1. orthorhombic K₂CuC₂O₆ [Fdd2], at 6 GPa: r²SCAN average volume per atom 12 Å³ per atom; vs experiment: K2CuC2O6 (Fdd2) at ambient pressure: volume = 14.11 Å³/atom (diffraction)
2. monoclinic Hf₂TiSe₆ [C2/m], -1% uniaxial deformation along [010]: HSE06+D3 average volume per atom 24 Å³ per atom